tetragonal double perovskite barium yttrium tantalate was studied in r²SCAN, where its high-frequency dielectric constant equals 4.26, its minimum optical phonon frequency at q = 0 equals 16 cm^-1, its highest Γ-point phonon frequency including LO–TO splitting equals 815 cm^-1 and its average polar-mode frequency ⟨ω⟩ equals 135 cm^-1.
Within HSE06, Sr2HfZrO6 (P21/c) is found to have a high-frequency dielectric constant of 3.94, a minimum optical phonon frequency at q = 0 of 91 cm^-1, a highest Γ-point phonon frequency including LO–TO splitting of 808 cm^-1 and an average polar-mode frequency ⟨ω⟩ of 162 cm^-1.
praseodymium(III) oxide (P-4m2) was studied in r²SCAN, where its high-frequency dielectric constant equals 4.18, its minimum optical phonon frequency at q = 0 equals 105 cm^-1, its highest Γ-point phonon frequency including LO–TO splitting equals 567 cm^-1 and its average polar-mode frequency ⟨ω⟩ equals 140 cm^-1.
Within r²SCAN, Li2 N2 Pt1 (P-3m1) is found to have a high-frequency dielectric constant of 9.54.
Within r²SCAN, LiAlSiO4 (P6422) is found to have a high-frequency dielectric constant of 2.30.
magnesium metagermanate (Pna21) was studied in r²SCAN, where its high-frequency dielectric constant equals 3.73, its minimum optical phonon frequency at q = 0 equals 72 cm^-1, its highest Γ-point phonon frequency including LO–TO splitting equals 804 cm^-1 and its average polar-mode frequency ⟨ω⟩ equals 88 cm^-1.
Tl3InCl4 (Im-3m) was studied in r²SCAN, where its high-frequency dielectric constant equals 5.50.
Within HSE06, F6 Fr2 Na1 Y1 (Fm-3m) is found to have a high-frequency dielectric constant of 2.24, a minimum optical phonon frequency at q = 0 of 53 cm^-1 and a highest Γ-point phonon frequency including LO–TO splitting of 450 cm^-1.
Within r²SCAN, AgC4N3 (P-1) is found to have a high-frequency dielectric constant of 3.40.
Within r²SCAN, As1 Li1 Sn1 Te1 (Pca21) is found to have a high-frequency dielectric constant of 8.52, a minimum optical phonon frequency at q = 0 of 35 cm^-1 and a highest Γ-point phonon frequency including LO–TO splitting of 340 cm^-1.
Within r²SCAN, cadmium pyrophosphate (C2/m) is found to have a high-frequency dielectric constant of 3.01, a minimum optical phonon frequency at q = 0 of 71 cm^-1 and a highest Γ-point phonon frequency including LO–TO splitting of 1207 cm^-1.
Within r²SCAN, Bi3 Cs1 S5 (Pnma) is found to have a high-frequency dielectric constant of 8.65.
Within r²SCAN, Li1 Na1 Te2 Zn1 (P3m1) is found to have a high-frequency dielectric constant of 6.05.
Within r²SCAN, TlReO4 (Cmc21) is found to have a high-frequency dielectric constant of 3.31, a minimum optical phonon frequency at q = 0 of 7 cm^-1 and a highest Γ-point phonon frequency including LO–TO splitting of 993 cm^-1.
Within HSE06, As2 Mg2 Sn1 (P-3m1) is found to have a high-frequency dielectric constant of 18.61, a minimum optical phonon frequency at q = 0 of 33 cm^-1 and a highest Γ-point phonon frequency including LO–TO splitting of 281 cm^-1.
Ca3 Ge5 Mg1 O14 (P321) was studied in r²SCAN, where its high-frequency dielectric constant equals 3.26, its minimum optical vibrational frequency equals 73 cm^-1, its highest Γ-point phonon frequency including LO–TO splitting equals 877 cm^-1 and its polar coupling factor 1/ε(∞) − 1/ε(0) equals 0.244.
As2 K2 Pd1 (Cmcm) was studied in r²SCAN, where its high-frequency dielectric constant equals 7.53.
metavanadic acid (Cc) was studied in r²SCAN, where its high-frequency dielectric constant equals 5.71.
Bi1 Cu1 S2 (Cmc21) was studied in r²SCAN, where its high-frequency dielectric constant equals 11.81, its minimum optical phonon frequency at q = 0 equals 38 cm^-1 and its highest Γ-point phonon frequency including LO–TO splitting equals 320 cm^-1.
Within r²SCAN, lutetium tantalate (P21) is found to have a high-frequency dielectric constant of 4.86, a minimum optical phonon frequency at q = 0 of 114 cm^-1, a highest Γ-point phonon frequency including LO–TO splitting of 837 cm^-1 and an average polar-mode frequency ⟨ω⟩ of 219 cm^-1. Measurements on LuTaO4 (M'-type fergusonite, P2/a, P2/c) find an electronic permittivity of 4.18 (ceramic, 300 K, infrared reflectivity fit).
H4 Mg1 Sr1 (Cmc21) was studied in HSE06, where its high-frequency dielectric constant equals 3.78, its minimum optical phonon frequency at q = 0 equals 82 cm^-1 and its highest Γ-point phonon frequency including LO–TO splitting equals 1440 cm^-1.
Within r²SCAN, Ge1 K2 O6 U1 (P42/m) is found to have a high-frequency dielectric constant of 3.28.
Within r²SCAN, Ge3 K1 Nb1 O9 (P-6c2) is found to have a high-frequency dielectric constant of 3.13, a minimum optical phonon frequency at q = 0 of 63 cm^-1, a highest Γ-point phonon frequency including LO–TO splitting of 972 cm^-1 and an average polar-mode frequency ⟨ω⟩ of 151 cm^-1.
Within HSE06, alpha-sodium azide is found to have a high-frequency dielectric constant of 2.24, a minimum optical phonon frequency at q = 0 of 118 cm^-1 and a highest Γ-point phonon frequency including LO–TO splitting of 2326 cm^-1. Experimentally, NaN3 (R-3m) has an electronic permittivity of 2.2.
As1 Ni1 P1 (Cc) was studied in r²SCAN, where its high-frequency dielectric constant equals 21.95, its minimum optical phonon frequency at q = 0 equals 101 cm^-1 and its highest Γ-point phonon frequency including LO–TO splitting equals 428 cm^-1.
Ba1 Mg1 Mo2 O8 (P-3m1) was studied in r²SCAN, where its high-frequency dielectric constant equals 2.95, its minimum optical phonon frequency at q = 0 equals 28 cm^-1, its highest Γ-point phonon frequency including LO–TO splitting equals 967 cm^-1 and its average polar-mode frequency ⟨ω⟩ equals 32 cm^-1.
vanadium(V) oxide (P4/nmm) was studied in r²SCAN, where its high-frequency dielectric constant equals 5.52. In experiments on V2O5 (Pmmn), the electronic permittivity is 4.
Within r²SCAN, Ca2 O4 Ti1 (Pbca) is found to have a high-frequency dielectric constant of 4.56, a minimum optical phonon frequency at q = 0 of 93 cm^-1, a highest Γ-point phonon frequency including LO–TO splitting of 814 cm^-1, a lowest polar transverse optical phonon frequency ωTO of 113 cm^-1 and a static birefringence Δn(0) of 5.39.
NaAuSe (Cmcm) was studied in r²SCAN, where its high-frequency dielectric constant equals 5.91.
Ba1 Cs4 I6 (Immm) was studied in r²SCAN, where its high-frequency dielectric constant equals 3.23.
Within r²SCAN, Ba1 La2 O4 (Pnma) is found to have a high-frequency dielectric constant of 4.22, a minimum optical phonon frequency at q = 0 of 44 cm^-1, a highest Γ-point phonon frequency including LO–TO splitting of 549 cm^-1 and an average polar-mode frequency ⟨ω⟩ of 113 cm^-1.
Within r²SCAN, O1 S2 Y2 (P21/c) is found to have a high-frequency dielectric constant of 5.74, a minimum optical phonon frequency at q = 0 of 84 cm^-1 and a highest Γ-point phonon frequency including LO–TO splitting of 516 cm^-1.